DFT results

Cr4S3OBr4, sheet, +0.5% in-plane biaxial strain by DFT-LDA → computed band gap 0.2 eV
Al2Ge4O11 (space group P-1, No. 2), +1% strain along [010], no Poisson relaxation by HSE06@PBE → computed band gap 4.2 eV
YAlN2 (space group I4_1/amd, No. 141) by HSE06@PBE → computed band gap 2.3 eV
rock salt yttrium(III) nitride by DFT (PBEsol) (remark: doubtful: the gap is so narrow that the bands may be crossed or inverted) → computed band gap 0.1 eV; vs measured: band gap = 1.5 eV
In3GaP2As2 (space group P-4m2, No. 115) by HSE03 → computed band gap 0.9 eV
MgCdZn2S4 (space group P3m1, No. 156), under biaxial strain of -2% in the (0001) plane by HSE06 hybrid DFT → computed band gap 2.6 eV
rhombohedral dibismuth triselenide by HSE06 hybrid DFT → computed band gap 0.6 eV; vs measured: band gap = 0.27 eV (tetradymite, 298 K)
Cu2SSe (space group P-6m2, No. 187), 4 GPa by HSE06 hybrid DFT → computed band gap 0.0 eV
NaBiF6 (space group Fm-3m), on the lattice of NaSbF6 by GW (G₀W₀@PBE) → computed band gap 7.0 eV
Al4P3As (space group P-4m2, No. 115) by HSE06@PBE → computed band gap 2.2 eV
indium(II) sulfide (InS) (space group P6_3/mmc, No. 194), in the InSe lattice by PBE+D3(BJ) → computed band gap 0.4 eV; vs measured: unstrained InS (orthorhombic, Pnnm): band gap = 1.9 eV
Ta3Mn3Sb2 (space group Pmm2, No. 25) by vdW-DF-cx → computed band gap 0.0 eV
LaPd5 (space group P6/mmm, No. 191) by WC → computed band gap 0.0 eV
hexagonal germanium(IV) oxide by r²SCAN0 → computed band gap 6.5 eV; vs measured: band gap = 6.6 eV (hexagonal, quartz type)
Li2Zn3Te4 (space group P-43m), +1.6% biaxial strain in the (111) plane by revPBE+D3(BJ) → computed band gap 1.4 eV
PtCuAl2 (space group P3m1, No. 156) by DFT-LDA → computed band gap 0.0 eV
CuZr (space group Cm), -1% biaxial strain in the (001) plane by r2SCAN meta-GGA → computed band gap 0.0 eV
3C-carborundum, under biaxial strain of +1% in the (001) plane by GFN1-xTB (tight binding) → computed band gap 1.8 eV; vs measured: unstrained SiC (3C, F-43m): band gap = 2.3 eV (indirect)
anhydrous magnesium chloride (MgCl2) (space group P4_2/mnm, No. 136), under biaxial strain of +1% in the (001) plane by DFT (PBE) → computed band gap 4.5 eV; vs measured: unstrained MgCl2 (R-3m): band gap = 9.2 eV
YAl3O6 (space group R3, No. 146), +2.4% strain applied along the [0001] axis by HSE06@PBE → computed band gap 7.0 eV
TiAg (space group P-6m2) by WC → computed band gap 0.0 eV
InBSbAs (space group P3m1, No. 156) by DFT-LDA → computed band gap 0.0 eV
SnSi3 (space group R3m, No. 160) by GW (G₀W₀@PBE) → computed band gap 0.6 eV
Cu4SbAs (space group P4mm) by r2SCAN meta-GGA → computed band gap 0.0 eV
TiAu (space group Pm-3m, No. 221), in the TiPt lattice by DFT (PBE) → computed band gap 0.0 eV
AgIn (space group C2/m, No. 12), under biaxial strain of -2.4% in the (001) plane by SCAN → computed band gap 0.0 eV
SnSi3CGe3 (space group Cm, No. 8), under biaxial strain of +3% in the (001) plane by GFN1-xTB (tight binding) → computed band gap 0.0 eV
silver tetrafluoroaurate (AgAuF4) (space group I4/mcm, No. 140) by HSE06@PBE → computed band gap 3.2 eV
SnSi3O8 (space group C2/m, No. 12) by HSE06@PBE → computed band gap 5.4 eV
D022 titanium trialuminide (space group I4/mmm, No. 139) by revPBE → computed band gap 0.0 eV; vs measured: TiAl3 (phase not stated): band gap = 0 eV (metallic, no gap)
MgCu2 (space group Fd-3m, No. 227), (111) plane strained biaxially by -2.25%, remaining dimensions unchanged by DFT (PBE) → computed band gap 0.0 eV; vs measured: unstrained MgCu2 (Fd-3m): band gap = 0 eV (a metal, no gap)
wurtzite aluminium antimonide by GW (G₀W₀@PBEsol) → computed band gap 1.6 eV; vs measured: AlSb (zincblende, F-43m): band gap = 1.63 eV